mBEEF gives the Se_Te^× defect in Zn4Se3Te (I-42m, No. 121) (calculated in a cell of 32 atoms) a theoretical widest gap near the Fermi level of 1.826 eV and a theoretical gap between filled and empty levels of 1.826 eV.
HSE06 gives a neutral O vacancy (site 2 of 2) in YScAs2O8 (I-4m2) (48-atom cell) a theoretical widest gap near the Fermi level of 4.869 eV and a theoretical gap between filled and empty levels of 4.869 eV.
DD-PBE0 predicts that the Pb_Ag defect in Rb5AgO2Te (P4/mmm, No. 123) (1/4 substitution) has a theoretical widest gap near the Fermi level of 2.107 eV, a theoretical gap between filled and empty levels of 2.107 eV, a net spin moment of the cell of 1 μB and a largest spin moment on one atom of 0.058 μB.
PBEsol gives the K_i^× defect in K2NaMnCl6 (I4/m, No. 87) (calculated in a cell of 30 atoms) a theoretical widest gap near the Fermi level of 0.714 eV and a theoretical gap between filled and empty levels of 0.000 eV.
RS-DDH gives the Rb_Sr defect in tetragonal SrHfO3 (I4/mcm, No. 140) (1/8 substitution) (remark: doubtful: the k-mesh, or the interpolation on it, may be too coarse) a theoretical widest gap near the Fermi level of 5.683 eV. When undoped SrHfO3 (cubic perovskite, Pm-3m) is measured, the band gap is 6.1 eV.
RS-DDH predicts that Y3TaO7 (Cmcm, No. 63) has a theoretical widest gap near the Fermi level of 5.809 eV and a theoretical gap between filled and empty levels of 5.809 eV.
HSE06+D3(BJ) predicts that the P_S defect (site 4 of 6) in ZrSn3S6Se2 (P3m1, No. 156) (1/18 substitution) has a theoretical widest gap near the Fermi level of 0.692 eV, a theoretical gap between filled and empty levels of 0.692 eV, a net spin moment of the cell of 1 μB and a largest spin moment on one atom of 0.440 μB.
HSE06 gives NaAgIn2Te4 (I-4, No. 82) a theoretical widest gap near the Fermi level of 1.466 eV and a theoretical gap between filled and empty levels of 1.466 eV.
HSE06 predicts that the In_Hf defect in Gd2Hf2O7 (Fd-3m, No. 227) (1/8 substitution) has a theoretical widest gap near the Fermi level of 4.490 eV, a theoretical gap between filled and empty levels of 0.000 eV, a net spin moment of the cell of 55 μB and a largest spin moment on one atom of 6.846 μB.
B3LYP predicts that the Sb_Mg defect in MgSc2MoO6 (R3, No. 146) (1/4 substitution) (remark: doubtful) has a theoretical widest gap near the Fermi level of 1.826 eV.
B3LYP predicts that S substituting for Te (next to 2 Pb and 4 Sn) in PbSnSeTe (P2/m) (12.5% S) has a theoretical widest gap near the Fermi level of 0.990 eV and a theoretical gap between filled and empty levels of 0.990 eV.
HSE06 gives SnBGe10 (P1, No. 1) (distant dopant pair) a theoretical widest gap near the Fermi level of 0.518 eV and a theoretical gap between filled and empty levels of 0.000 eV.
HSEsol predicts that the Ga_Ge defect in orthorhombic MgGeN2 (Pna2_1, No. 33) (1/8 substitution) has a theoretical widest gap near the Fermi level of 3.253 eV, a theoretical gap between filled and empty levels of 0.699 eV, a net spin moment of the cell of 1 μB and a largest spin moment on one atom of 0.432 μB. Experimentally, MgGeN2 (Pna21) has a band gap of 4.28 eV (film, optical transmittance).
PBEsol gives the Au_Zn defect (site 2 of 2) in Mg4Zn3O7 (R-3m, No. 166) (x_Au = 11.1%) a theoretical widest gap near the Fermi level of 0.874 eV and a theoretical gap between filled and empty levels of 0.182 eV.
B1WC predicts that the Pt_W defect in SrWO4 (C2/c, No. 15) (1/4 substitution) (remark: doubtful) has a theoretical widest gap near the Fermi level of 1.538 eV.
DD-r2SCANH predicts that V substituting for Cr (site 1 of 2) in AgBiCr2O8 (I-4) (1 in 8) (remark: doubtful: the run may have ended in a false, metastable or unconverged electronic or spin state) has a theoretical widest gap near the Fermi level of 2.105 eV, a theoretical gap between filled and empty levels of 0.000 eV and a largest spin moment on one atom of 0.222 μB.
LC-ωPBE gives ZrSiO4 (I4_1/amd, No. 141) a theoretical widest gap near the Fermi level of 12.25 eV and a theoretical gap between filled and empty levels of 12.25 eV. Experiment gives ZrSiO4 (I41/amd) a band gap of 7.1 eV (estimate from synchrotron-excited luminescence spectra).
LDA gives AsS2 (P2_1, No. 4) a theoretical widest gap near the Fermi level of 1.077 eV and a theoretical gap between filled and empty levels of 1.077 eV.
rev-vdW-DF2 gives a neutral S vacancy in Mg3Cd3STe5 (P3m1) (48-atom cell) a theoretical widest gap near the Fermi level of 0.525 eV and a theoretical gap between filled and empty levels of 0.525 eV.
r2SCANh gives a neutral In vacancy in Mg2InVO6 (R3) (40-atom cell) (remark: doubtful) a theoretical widest gap near the Fermi level of 1.635 eV and a theoretical gap between filled and empty levels of 1.635 eV.
r2SCAN predicts that MgCd3Te4 (I-42m, No. 121) has a theoretical widest gap near the Fermi level of 1.607 eV and a theoretical gap between filled and empty levels of 1.607 eV.
HSE06 gives Se substituting for Sb in InGa4As4Sb (Imm2) (1 in 5) a theoretical widest gap near the Fermi level of 0.626 eV and a theoretical gap between filled and empty levels of 0.000 eV.
HSE06 gives ZnGa2SnO6 (P-3m1, No. 164) a theoretical widest gap near the Fermi level of 1.162 eV and a theoretical gap between filled and empty levels of 1.162 eV.
GW (G0W0@r2SCAN) predicts that SnSiO4 (Cmmm, No. 65) has a theoretical widest gap near the Fermi level of 4.661 eV and a theoretical gap between filled and empty levels of 4.661 eV.